First-principles data

Compound; Space group; Case; observed; Functional; Remark; Result
Rb1 Te2 Y1; P6₃/mmc, no. 194; -; -; PBE; -; calculated bandgap 1.27 eV
Ge2 Hf1 Pd2 Pt1; P2/m, no. 10; -; -; PET-OMAD-S (machine-learned potential); -; ΔEf -0.54 eV/atom
Ga1 In2 O6 Sc1; R3, no. 146; uniaxial strain ε = -0.8% along [112̄0]; -; HSE06; -; calculated direct band gap 4.415 eV
luzonite-type Ga₃InAs₄; -; -; -; GFN1-xTB (tight binding); -; bulk modulus B0 61 GPa
Mo1 Ta1; R3̄m, no. 166; -; -; PBEsol; -; "mass per unit volume 13.63 g cm⁻³; average nearest-neighbour interatomic distance 2.728 Å; cell length a 3.061 Å; unit-cell edge length c 12.47 Å; mean Ta-site bond distance (CN = 6) 2.728 Å"
Ga1 Zn1; P4/mmm, no. 123; cell parameters taken from AgZn; -; PET-MAD-S 1.6 (machine-learned potential); without LO-TO splitting; maximum zone-center phonon frequency (no LO-TO splitting) 144 cm⁻¹
lead titanate; Amm2, no. 38; cell parameters taken from BaTiO₃; -; PBE0; -; calculated direct band gap 4.344 eV
IrCo2NiPt4; P4/mmm; -; -; LDA; -; net spin moment 0.52 μB per atom
wurtzite gallium phosphide; -; uniaxial strain ε = +1.2% along [112̄0]; unstrained GaP (zincblende, F-43m): highest zone-centre phonon = 365 cm⁻¹ (quoted experimental phonon frequency); PBE; without LO-TO splitting; maximum zone-center phonon frequency (no LO-TO splitting) 353 cm⁻¹
Mo1 N2 Nb1; Cm, no. 8; (001) biaxial strain, ε = -2%; -; PBEsol; -; "cell length a 12.20 Å; lattice constant b 2.820 Å; unit-cell edge length c 7.613 Å; mass per unit volume 9.082 g cm⁻³; average nearest-neighbour interatomic distance 2.135 Å; shortest bond length from Nb to its first coordination sphere 2.138 Å"
O12 Sr4 Ti3 Zr1; Pmmm, no. 47; -; -; r2SCAN; -; direction-averaged hole mass mh (harmonic mean) 1.322 mₑ
Ba1 Fe2 P2; I4/mmm, no. 139; (100) biaxial strain, ε = -3%; -; PET-OMat-S (machine-learned potential); -; "E_strained − E_unstrained 18.88 meV atom⁻¹; average of the two in-plane principal stresses (tension taken as positive) -5.837 GPa"
Ag1 Lu1 O12 V4; P1̄, no. 2; (001) biaxial strain, ε = +1%; -; PBEsol; -; average volume per atom 14.8 Å^3/atom
fcc titanium; -; -; -; r2SCAN; -; "average DOS within approximately ±0.2 eV of the Fermi level 1.572 states/eV per atom; Fermi-surface average of vF 3.454 10⁵ m/s"
Ga3ScAl2N6; P31m; -; -; LDA; -; electron band mass 0.24 mₑ
Hf3InN4; Pm-3m; -; -; LDA; -; average DOS within approximately ±0.2 eV of the Fermi level 0.281 states/eV per atom
TaNbCo6; P-6m2; +1.2% uniaxial strain along [0001]; -; r2SCAN; -; average volume per atom 11.8 Å^3/atom
tantalum pentoxide; Cmmm, no. 65; uniaxial strain ε = +0.75% along [010]; unstrained Ta2O5 (Amm2): band gap = 4.0 eV (powder, diffuse reflectance); PBEsol; -; calculated direct band gap 2.762 eV
Li2PdO2; Immm; -2.25% uniaxial strain along [010]; -; MACE-MPA-0 (machine-learned potential); -; "E_strained − E_unstrained 2.027 meV atom⁻¹; tension-positive uniaxial stress -2.683 GPa"
Ge2 Hf1 N8 Si3; C2, no. 5; -; -; PBEsol; -; electron band mass 0.44 mₑ
O5 S1 Ti1; Pnma, no. 62; external pressure of 4.5 GPa; -; PBEsol; -; calculated bandgap 2.25 eV
In1 N4 Sc3; Pm3̄m, no. 221; external pressure of 20 GPa; -; r2SCAN; without LO-TO splitting; maximum zone-center phonon frequency (no LO-TO splitting) 611 cm⁻¹
CrO3; Ama2; -; band gap = 2.0 eV; r²SCAN+rVV10; -; calculated direct band gap 2.314 eV
low quartz (silica); -; external pressure of 16 GPa; SiO2 (amorphous): electron mass = 0.5 m_e (film, tunnelling effective mass, thermally grown thin oxide, Fowler-Nordheim tunnelling); PBEsol; -; electron band mass 0.46 mₑ
S2 Te2 W1 Zr1; P6̄m2, no. 187; +1.5% biaxial (0001) strain at constant perpendicular cell length; -; PBE; -; calculated bandgap 0.00 eV
Bi1 Se1 Te1 Tl1; C2/m, no. 12; -; -; LDA; -; electron band mass 0.09 mₑ
zinc-blende gallium antimonide; -; -; highest zone-centre phonon = 226 cm⁻¹ (by Raman scattering, on a bulk sample); revPBE; without LO-TO splitting; maximum zone-center phonon frequency (no LO-TO splitting) 207 cm⁻¹
Ge2 La1 Ru2; I4/mmm, no. 139; -; a = 4.288, c = 10.133 Å (CeAl2Ga2 type); PBE; -; "mass per unit volume 8.472 g cm⁻³; average nearest-neighbour interatomic distance 2.634 Å; cell length a 4.326 Å; unit-cell edge length c 10.19 Å; mean Ru-site bond distance (CN = 4) 2.457 Å"
cubic CsPbF3; Pm-3m; +1% biaxial strain in the (001) plane; -; LDA; -; "E_strained − E_unstrained 1.203 meV atom⁻¹; average of the two in-plane principal stresses (tension taken as positive) 1.296 GPa"
Hf3 O8 Si1; Immm, no. 71; uniaxial strain ε = +0.8% along [010]; -; PBE; -; average volume per atom 11.6 Å^3/atom
Eu1 S1 Se1 Tl1; R3m, no. 160; -; -; MACE-MPA-0 (machine-learned potential); -; "C44 16.73 GPa; Poisson's ratio (Hill) 0.306; longitudinal sound velocity vl (polycrystalline) 2.699 km s⁻¹; S-wave velocity of the polycrystalline material 1.427 km s⁻¹; ΘD (elastic) 154.1 K"
zinc-blende indium phosphide; F4̄3m, no. 216; (001) biaxial strain, ε = -2%; unstrained InP (zinc blende (B3), F-43m): highest zone-centre phonon = 306.9 cm⁻¹ (confocal micro-Raman); rev-vdW-DF2; without LO-TO splitting; maximum zone-center phonon frequency (no LO-TO splitting) 299 cm⁻¹